HfTiSi2 in Pmc21, orthorhombic (under biaxial strain of +3% in the (001) plane) was studied in PET-OMat-S (machine-learned potential), where its V/N equals 16.7 Å³/atom.
Within r²SCAN+D3(BJ), CsCl-type LiMg is found to have a V/N of 19.6 Å³/atom.
Within GGA-PBE, B2 HfRu in Pm-3m is found to have a V/N of 17.0 Å³/atom. In experiments on it, the volume is 16.90 Å³/atom (diffraction).
GeSi2O6 in C222 (at 9 GPa) was studied in GGA-PBEsol, where its V/N equals 13.8 Å³/atom.
Au6InSn in P4/mmm, tetragonal was studied in revPBE, where its V/N equals 19.8 Å³/atom.
Ta2SiGe in Pmm2, orthorhombic (+1.5% axial strain in the [010] direction) was studied in PET-OMAD-S (machine-learned potential), where its V/N equals 16.0 Å³/atom.
CsCl-type CsH in Pm-3m was studied in PET-MAD-S 1.6+D3(BJ) (machine-learned potential), where its V/N equals 27.2 Å³/atom. In experiments on CsH (Fm-3m), the volume is 32.40 Å³/atom (diffraction).
LaFe2P2 in I4/mmm, tetragonal (under biaxial strain of -0.8% in the (001) plane) was studied in MACE-MPA-0 (machine-learned potential), where its V/N equals 15.6 Å³/atom.
PdAl in Pnma, orthorhombic was studied in GGA-PBEsol (remark: doubtful: it relaxed to a cell whose proportions differ from the given one's by over 8%), where its V/N equals 14.6 Å³/atom.
wurtzite HgS in P63mc, hexagonal (-2.4% axial strain in the [11-20] direction) was studied in PET-MAD-S 1.6 (machine-learned potential), where its V/N equals 26.0 Å³/atom. In experiments on unstrained HgS (F-43m), the volume is 25.05 Å³/atom (diffraction).
Within SevenNet-0 (machine-learned potential), Mn5FeSi2 in Amm2, orthorhombic (remark: doubtful: it relaxed to a cell whose proportions differ from the given one's by over 8%) is found to have a V/N of 11.1 Å³/atom.
Within PET-OMat-S (machine-learned potential), GaAlAs2 in P3m1, trigonal is found to have a V/N of 23.7 Å³/atom.
Within SevenNet-l3i5+D3(BJ) (machine-learned potential), CdHgSe2 in P-4m2, tetragonal (under biaxial strain of -0.5% in the (001) plane) is found to have a V/N of 29.1 Å³/atom.
Within PBE+D3(BJ), tetragonal SnO (under biaxial strain of +0.5% in the (001) plane) is found to have a V/N of 17.6 Å³/atom. When unstrained SnO (P4/nmm) is measured, the volume is 17.46 Å³/atom (diffraction).
Within MACE-MPA-0 (machine-learned potential), face-centered cubic Au (at 2 gigapascals) is found to have a V/N of 17.8 Å³/atom. Experimentally, Au (Fm-3m) at ambient pressure has a volume of 16.88 Å³/atom (293 K, diffraction).
Cd8S3Se5 in R3m, rhombohedral was studied in GGA-PBEsol, where its V/N equals 26.9 Å³/atom.
Sr2ZrTiO6 in P4/mmm (at 3 GPa) was studied in PET-OMAD-S (machine-learned potential), where its V/N equals 12.7 Å³/atom.
V4GaS8 in F-43m was studied in GGA-PBE, where its V/N equals 17.7 Å³/atom. Measurements on it find a volume of 17.34 Å³/atom (diffraction).
Within GGA-PBE, Li4CaCdGe2 in R-3m (-1% biaxial strain in the (0001) plane) is found to have a V/N of 17.9 Å³/atom.
Pt2NCl in P42 (+1% biaxial strain in the (001) plane) was studied in PET-OMat-S (machine-learned potential), where its V/N equals 21.6 Å³/atom.
Ta2CN in C2/m, monoclinic was studied in GGA-PBE, where its V/N equals 11.0 Å³/atom.
PbZnTe2 in I4/mcm, tetragonal was studied in GGA-PBEsol, where its V/N equals 27.0 Å³/atom.
Within SevenNet-0 (machine-learned potential), SrPbDySbO6 in F-43m, cubic is found to have a V/N of 14.8 Å³/atom.
SnPtS4 in P-3m1, trigonal (under biaxial strain of +1% in the (0001) plane) was studied in PBE+D3(BJ), where its V/N equals 20.2 Å³/atom.
Within PBE+D3(BJ), ZrMoS4 in P-6m2, hexagonal is found to have a V/N of 19.3 Å³/atom.
Within AM05, TiAl in P-6m2, hexagonal is found to have a V/N of 16.3 Å³/atom.
HfZrSn2S8 in C2/m, monoclinic was studied in MACE-MPA-0+D3(BJ) (machine-learned potential), where its V/N equals 22.9 Å³/atom.
Within PET-MAD-S 1.6+D3(BJ) (machine-learned potential), PbHgS2 in R3m (at 4.5 GPa) is found to have a V/N of 22.1 Å³/atom.
Zn4Te3S in P1 was studied in Stillinger-Weber (force field), where its V/N equals 26.1 Å³/atom.
Within PET-MAD-S 1.6+D3(BJ) (machine-learned potential), wurtzite GaSb in P63mc is found to have a V/N of 28.4 Å³/atom.
Within PW91, wurtzite CdTe in P63mc, hexagonal is found to have a V/N of 35.7 Å³/atom. As measured, CdTe (F-43m) has a volume of 34.01 Å³/atom (diffraction).
Within GGA-PBE, HfCo6Ge6 in P6/mmm is found to have a V/N of 13.3 Å³/atom.